Computed values

When Ge (diamond, Fd-3m) is measured, the density is 5.32 g/cm³ (298 K). PBEsol gives R8 germanium a lattice constant a of 9.862 Å, a lattice constant c of 5.864 Å, a density of 5.861 g/cm³ and a mean distance to the nearest neighbour of 2.484 Å.

When EuPd2Al3 (P6/mmm) is measured, a = 9.46, c = 4.275 Å (diffraction). PBE+U predicts that EuPd2Al3 (P6/mmm) has a lattice constant a of 9.566 Å and a lattice constant c of 4.283 Å.

PBE predicts that CuPt-ordered Ga2AsSb (R3m, rhombohedral) (P = 6 GPa) has a lattice constant a of 4.110 Å, a lattice constant c of 20.17 Å, a density of 5.674 g/cm³, a mean distance to the nearest neighbour of 2.475 Å, a shortest distance from Ga to its first shell of neighbours of 2.429 Å and a longest distance from Ga to its first shell of neighbours of 2.603 Å.

PBE gives Au1 O2 Sb1 (R-3m, rhombohedral) a lattice constant a of 3.651 Å, a lattice constant c of 18.44 Å, a density of 8.208 g/cm³ and a mean distance to the nearest neighbour of 2.114 Å.